{"formula": "Nb2FeGe2", "sg": "C2/m", "xc": "r2SCAN", "states at the Fermi level [per eV per atom]": 0.42}
{"formula": "KCaAcCl6", "sg": "P-31c, no. 163", "xc": "r2SCAN+rVV10", "field gradient Vzz (K) [×10²¹ V/m²]": 0.58, "field gradient's asymmetry (K)": 0.00, "quadrupole coupling size (K) [MHz]": 0.840, "highest NQR line (K) [MHz]": 0.420, "field gradient Vzz (Ca) [×10²¹ V/m²]": 0.43, "field gradient's asymmetry (Ca)": 0.00}
{"formula": "CaZrCl6", "sg": "P-31c", "xc": "HSE06", "calculated least direct gap [eV]": 4.92, "calculated band gap with spin-orbit coupling [eV]": 4.82}
{"formula": "SrCu6Al6", "sg": "Immm, no. 71", "xc": "r2SCAN", "resistivity times mean free path along worst axis [×10⁻¹⁶ Ω m²]": 17.2}
{"formula": "TlBa2CuHgO5", "sg": "I4mm, no. 107", "xc": "r2SCAN+U", "mean Bader basin volume (Tl) [Å³]": 25.1, "mean Bader basin volume (Ba) [Å³]": 22.9, "mean Bader basin volume (Cu) [Å³]": 9.5, "mean Bader basin volume (Hg) [Å³]": 27.3, "mean Bader basin volume (O) [Å³]": 13.6}
{"formula": "AgPdF4", "sg": "C2/m, no. 12", "xc": "r2SCAN", "electron density of states mass [m_e]": 2.4, "effective density of conduction states at 300 K [per cm³]": 9.5e+19, "distance to the next conduction band of its spin [eV]": 0.58, "hole mass [m_e]": 2.6, "hole density of states mass [m_e]": 4.7, "effective density of valence states at 300 K [per cm³]": 2.5e+20}
{"formula": "EuZn2P2", "sg": "P-3m1, no. 164", "xc": "r2SCAN", "magnetisation [T]": 0.83, "spin polarisation at Fermi level [%]": 100, "measured": "saturation moment per atom 1.4 μB (trigonal anti-La2O3 (CaAl2Si2) type, single crystal, in a saturating field, magnetisation versus field)"}
{"formula": "Zr2Pt2GaBi", "sg": "I-42d, no. 122", "xc": "r2SCAN", "electron mass (in the ab plane) [m_e]": 0.83, "electron mass (along c) [m_e]": 1.2}
{"formula": "D023 hafnium trialuminide", "sg": "I4/mmm, no. 139", "xc": "r2SCAN", "shear modulus [GPa]": 90.4, "Young's modulus [GPa]": 215, "Poisson ratio": 0.19, "density [g/cm³]": 6.39, "hydrostatic bulk modulus [GPa]": 114, "universal anisotropy index": 0.08, "measured": "density 6.31 g/cm³ (X-ray)"}
{"formula": "Rb2SnTe3", "sg": "P-1, no. 2", "xc": "r2SCAN+rVV10", "distance to the next valence band [eV]": 0.01}
{"formula": "CsTlGeOS2", "sg": "C2/m", "xc": "r2SCAN+SOC", "valence spin splitting [meV]": 0.00, "valence spin splitting coefficient α [eV Å]": 0.00, "conduction spin splitting [meV]": 0.00, "conduction spin splitting coefficient α [eV Å]": 0.00}
{"formula": "SrMoN3", "sg": "P1", "xc": "r2SCAN", "energy of formation [eV/atom]": -0.75}
{"formula": "Hf5Au3", "sg": "P4/mmm, no. 123", "xc": "r2SCAN", "log moment slope with log volume": 0.71, "hydrostatic bulk modulus [GPa]": 145}
{"formula": "Heusler Ru2TiGa", "sg": "Fm-3m, no. 225", "xc": "r2SCAN", "mean Bader basin volume (Ru) [Å³]": 17.5, "mean Bader basin volume (Ti) [Å³]": 8.9, "mean Bader basin volume (Ga) [Å³]": 11.8}
{"formula": "Ta2Se3S6", "sg": "P-1", "xc": "r2SCAN+rVV10", "electrons per atom (filled shells, Ta 5d)": 3.6, "electrons per atom (filled shells, Se 4p)": 4.0, "band centre from the valence band top (filled shells, Se 4p) [eV]": -3.05, "electrons per atom (filled shells, S 3p)": 4.4, "band centre from the valence band top (filled shells, S 3p) [eV]": -2.95}
{"formula": "C4H6O2S2", "sg": "P-1, no. 2", "xc": "HSE06", "calculated least direct gap [eV]": 3.78, "calculated band gap with spin-orbit coupling [eV]": 3.68}
{"formula": "Ru5Ir3", "sg": "Cmmm, no. 65", "xc": "r2SCAN", "reflectance (450 nm) [%]": 75, "reflectance (550 nm) [%]": 74, "reflectance (633 nm) [%]": 75, "reflectance (650 nm) [%]": 75}
{"formula": "TaW3Mo8", "sg": "Immm, no. 71", "xc": "r2SCAN", "mean Bader basin volume (Ta) [Å³]": 14.6, "mean Bader basin volume (W) [Å³]": 17.0, "mean Bader basin volume (Mo) [Å³]": 15.6}
{"formula": "ScMo6S8", "sg": "P1", "xc": "r2SCAN", "bulk modulus [GPa]": 84}
{"formula": "vanadium antimonate (VSbO4)", "sg": "Pnna, no. 52", "xc": "HSE06", "calculated band gap [eV]": 2.38}
{"formula": "K2CaMnI6", "sg": "R-3, no. 148", "xc": "r2SCAN+U+rVV10", "hole mass (in the ab plane) [m_e]": 4.5, "hole mass (along c) [m_e]": 1.4}
{"formula": "potassium ditellurite (K2Te2O5)", "sg": "P21/c, no. 14", "xc": "r2SCAN", "volume [Å³/atom]": 18.0}
{"formula": "BaAg2SiTeS3", "sg": "Cm, no. 8", "xc": "r2SCAN+rVV10", "electron mass (along b) [m_e]": 0.20, "electron mass (at 10° from the normal to the ab plane) [m_e]": 0.22, "electron mass (at 10° from a) [m_e]": 0.34}
{"formula": "K2SrP4O12", "sg": "I-4", "xc": "r2SCAN", "distance to the next valence band [eV]": 0.01}